formula & symmetry & case & method & remark & result & observed \\
\hline
galena (PbS) & - & (1 1 0) face, thickness t = 8.3 Å & DFT (PBE) & - & electron affinity 3.15 eV & PbS (Fm-3m): electron affinity = 4.6 eV (300 K) \\
In2SeS & R3m & two-dimensional crystal, 3 ML & PBE+D3(BJ) & doubtful & electron affinity 4.52 eV & - \\
ScTaGe2Te2 & P4mm & - & DFT (PBEsol) & - & density of states within about 0.4 eV of the Fermi level 0.314 states/eV per atom & - \\
ScAlN2 & R-3m & Se substituting for N, 1 in 14 & DFT (PBE) & - & lattice constant a 3.119 Å; lattice constant c 15.16 Å; mean distance from the doped site to its 6 nearest neighbours 2.453 Å; change in volume per atom 6.379 % & - \\
zincblende AlP & - & - & r2SCAN meta-GGA & - & volume 20.6 Å³/atom & - \\
ZrNb2Ga9 & C2/m & - & DFT (PBE) & doubtful: it includes the strain energy of another functional's geometry & formation energy -0.35 eV/atom & - \\
In2AlAsSb2 & P3m1 & Sn substitutional on Al (Sn_Al), on 1 of 4 sublattice sites & r2SCAN meta-GGA & - & density of states within about 0.4 eV of the Fermi level 0.098 states/eV per atom & - \\
InGaN2 & P-4m2 & - & GFN1-xTB (tight binding) & - & volume 14.8 Å³/atom & - \\
BaSrHf2O6 & Imm2 & - & SevenNet-l3i5 (machine-learned potential) & - & volume 14.4 Å³/atom & - \\
Au3Cd2 & C2/m & (0 0 1) face, thickness t = 4.7 Å & revPBE & doubtful: it includes the strain energy of another functional's geometry & surface energy 0.65 J/m2 & - \\
ScGaAl2N4 & Pm & neutral vacant N site (Va_N) (next to 1 Al, 2 Ga and 1 Sc), 32-atom host supercell, chemical potentials taken from the elemental phases & MACE-MPA-0 (machine-learned potential) & - & formation energy 3.06 eV & - \\
Cd6S3SeTe2 & P3m1 & In substituting for Cd (site 6 of 6), 1 in 18 & DFT (PBEsol) & doubtful & lattice constant c 21.15 Å; mean distance from the doped site to its 4 nearest neighbours 2.620 Å & - \\
hexagonal GaTe & P6_3/mmc & - & PBE+D3 & - & formation energy -0.37 eV/atom & GaTe (C2/m): formation enthalpy = -0.40835 eV/atom (298 K, calorimetry) \\
HfNb3Ti2C6 & C2/m & (100) surface, 13.3 Å film & DFT-LDA & - & density of states within about 0.2 eV of the Fermi level 0.363 states/eV per atom & - \\
InGa2AlS6 & Cm & - & PBE+D3(BJ) & - & lattice constant a 15.95 Å; lattice constant b 3.692 Å; lattice constant c 7.084 Å; density 3.864 g/cm³; mean distance to the nearest neighbour 2.327 Å; β of the conventional cell 102.7 ° & - \\
Hg3S2Se & Cm & (0 1 0) face, thickness t = 12.6 Å & DFT (PBEsol) & - & ionization potential 5.39 eV & - \\
Hf2V2GeSi & P4mm & neutral Hf vacancy (13-fold site), 24-atom cell, from the pure elements & DFT-LDA & doubtful: it includes the strain energy of another functional's geometry & formation energy 4.96 eV & - \\
CoNi2S4 & Fddd & Fe substitutional on Co (Fe_Co), on 1 of 4 sublattice sites & PET-OMat-S (machine-learned potential) & - & substitution energy 0.03 eV & - \\
SrTe & - & (110) surface slab, around 9 Å in thickness & DFT (PBE) & - & ionization potential 4.22 eV & - \\
GaAlAs2 & P3m1 & (11-20) face, thickness t = 8.0 Å & PBE+D3 & doubtful: it includes the strain energy of another functional's geometry & surface energy 0.77 J/m2 & - \\
GeSi3O8 & Cmmm & - & DFT (PBEsol) & - & calculated widest gap near the Fermi level 3.513 eV; calculated gap between filled and empty levels 3.513 eV & - \\
In3Ga4P5As2 & Cm & - & DFT (PBE) & - & bulk modulus 64 GPa & - \\
HfZr3O8 & Amm2 & Nb substitutional on Zr (Nb_Zr) (site 1 of 2), on 1 of 6 sublattice sites & mBJ & - & calculated widest gap near the Fermi level 3.102 eV; calculated gap between filled and empty levels 1.059 eV & - \\
AgCuAs2S2 & Pmn2_1 & - & DFT (PBE) & - & lattice constant a 3.893 Å; lattice constant b 11.88 Å; lattice constant c 5.706 Å; density 4.848 g/cm³; mean distance to the nearest neighbour 2.329 Å; shortest distance between two atoms 2.255 Å & - \\
FePdNi2 & P4/mmm & neutral Ni antisite on the Pd site (Ni_Pd), 32-atom supercell & r2SCAN meta-GGA & - & density of states within about 0.4 eV of the Fermi level 0.662 states/eV per atom; spin polarisation near the Fermi level -60.17 %; net spin moment of the cell 41.05 μB; largest spin moment on one atom 3.320 μB & - \\
Ti2Pt2SiGe & P-4m2 & Co substitutional on Pt (Co_Pt), on 1 of 8 sublattice sites & r2SCAN meta-GGA & - & lattice constant a 4.148 Å; lattice constant c 5.874 Å; mean distance from the doped site to its 8 nearest neighbours 2.435 Å; change in volume per atom -1.934 % & - \\
ScZnAlO4 & R3m & Sn substitutional on Al (Sn_Al), on 1 of 4 sublattice sites & DFT (PBE) & doubtful: it includes the strain energy of another functional's geometry & substitution energy 5.94 eV & - \\
trigonal Te & - & (0001) face, thickness t = 21.9 Å & r2SCAN meta-GGA & - & work function 4.87 eV & Te (A8, P3121): work function = 4.76 eV (photoelectric) \\
Ga4AlSb5 & Imm2 & - & optB88-vdW & - & formation energy -0.19 eV/atom & - \\
monoclinic ZrO2 & - & (0 0 1) face, thickness t = 7.8 Å & DFT (PBEsol) & - & ionization potential 7.17 eV & - \\
B2 NiAl & Pm-3m & (110) surface, 4.1 Å film & DFT (PBE) & - & work function 4.75 eV & work function = 4.81 eV (CsCl structure (B2), (110) face, photoemission low-energy cutoff) \\
LaCuOSe & P4/nmm & - & MACE-MPA-0 (machine-learned potential) & - & formation energy -2.10 eV/atom & - \\